Simulation summary

With GGA-PBE, we obtain for t-LaNbO₄ ((001) in-plane biaxial strain of -1%) (remark: doubtful) a hole mass (harmonic mean over directions) of 2.117 m_e. Calculations on Ga2AlP2Sb (P3m1) with PET-OMat-S (machine-learned potential) (remark: without LO-TO splitting) yield a highest zone-center phonon of 387 cm⁻¹. Calculations on HfZrO₄ (Pmmn) ((001) in-plane biaxial strain of -1.5%) with r²SCAN yield an electron effective mass of 1.07 electron masses. With GGA-PBE, we obtain for Al₁₂As₉SbP₂ (Pm) ((010) in-plane biaxial strain of -1.2%) a lattice constant a of 6.930 Å, a lattice constant b of 8.172 Å, a lattice constant c of 9.803 Å, a density of 3.535 g/cm³, a mean distance to the nearest neighbour of 2.437 Å and a shortest distance from P to its first shell of neighbours of 2.381 Å. With SevenNet-0 (machine-learned potential), we obtain for CdMnSSe (Cm) a bulk modulus of 48 GPa. With PET-MAD-S 1.6 (machine-learned potential), we obtain for InAl₃N₃As (P3m1) a volume of 14 Å³ per atom. Calculations on Bi₂O₃ (Fdd2) with PET-OMAD-S (machine-learned potential) yield a bulk modulus of 47 GPa. Measurements on Bi2O3 (alpha, monoclinic, P21/c) find a bulk modulus of 85.4 GPa (powder, 300 K, high-pressure synchrotron XRD). Calculations on Zr₁₀Al₃Sb₃ (P6̄2m) ((0001) in-plane biaxial strain of -2.4%) with GGA-PBE yield a lattice constant a of 8.185 Å, a lattice constant c of 5.789 Å, a density of 6.715 g/cm³, a mean distance to the nearest neighbour of 2.819 Å, a shortest distance from Sb to its first shell of neighbours of 2.844 Å and a longest distance from Sb to its first shell of neighbours of 3.370 Å.